DFT (r2SCAN) gives C16 NiZr2 an electronic DOS in a window of about ±0.4 eV centered on the Fermi energy of 1.067 states/eV per atom and a highest Γ-point phonon frequency of the simulation cell of 206.7 cm^-1.
r2SCANh predicts that GdO4Sb in P2/c has a highest spin magnetic moment among all atomic sites of 6.933 Bohr magnetons.
DFT (r2SCAN) predicts that Y3AlN in Pm-3m has a formation energy per atom of -1.10 eV/atom.
DFT-PBEsol predicts that CsRb2Na3P2 in R-3m has a volume of 35.0 Å³ per atom.
r2SCAN+SOC predicts that AlCo2Ti in P4/mmm has an electronic DOS in a window of about ±0.4 eV centered on the Fermi energy of 0.321 states/eV per atom, a highest spin magnetic moment among all atomic sites of 0.873 Bohr magnetons and a magnitude of the largest atomic orbital magnetic moment of 0.020 Bohr magnetons. In experiments on AlCo2Ti (Fm-3m), the ordered moment is 0.35 μB (for Co).
DFT (r2SCAN) predicts that GeV2C2Sn in P3m1 (on the lattice of GeSi2C2Sn) has an avg. NN distance rNN of 2.062 angstrom and a first-shell ⟨d⟩ at the V site of 2.007 angstrom.
GFN1-xTB (tight binding) gives CSi3 in P-3m1 (+3% [11-20] uniaxial strain, lateral dimensions fixed) (remark: without LO-TO splitting) an ω_max(Γ) of 644 cm^-1.
DFT (LDA) predicts that Br4Cu2KLi in I222 has a calculated E_gap of 1.93 eV.
vdW-DF3-opt1 gives HfHgTe2 in R-3m a volume of 34.1 Å³ per atom.
hybrid DFT (HSE06) gives Pb3Si3Sn2 in Cmm2 a calculated E_gap of 0.00 eV.
PET-MAD-S 1.6 (machine-learned potential) gives AgCs4Cu3Po4 in I-42m a volume of 35.1 Å³ per atom.
DFT-PBEsol gives ordered Sn0.2Ge0.8 in R3m (under an applied pressure of 1.5 GPa) a wavenumber of the lowest-lying optical phonon at the Brillouin zone centre (negative if imaginary) of 35.00 cm^-1.